Computed values

compound; symmetry; functional; volume [Å³ per atom]; experiment
BiAgP2Se6; R-3; PBE+D3; 25; volume = 25.30 Å³/atom (293 K, diffraction)
antifluorite PbMg2; -; BEEF-vdW; 28; volume = 26.38 Å³/atom (293 K, diffraction)